1. As2CuTh in P4/nmm: r2SCAN meta-GGA V/N 20.2 Å³/atom
2. Pt2O3F2 in I41, no spin: r2SCAN meta-GGA V/N 14.8 Å³/atom
3. La8Sb7 in Fm-3m: r2SCAN meta-GGA V/N 37.0 Å³/atom
4. CIY in C2/m: r2SCAN+rVV10 V/N 24.6 Å³/atom; vs experiment: volume = 24.03 Å³/atom (diffraction)
5. zirconium pyroarsenate in P21/c: r2SCAN meta-GGA V/N 16.3 Å³/atom
6. B4Os3W in Fmm2: r2SCAN meta-GGA V/N 10.5 Å³/atom
7. Mn3Os2Re in P4/mmm: r2SCAN meta-GGA V/N 13.5 Å³/atom
8. Na3LiMo2O8 in C2/c: r2SCAN meta-GGA V/N 13.0 Å³/atom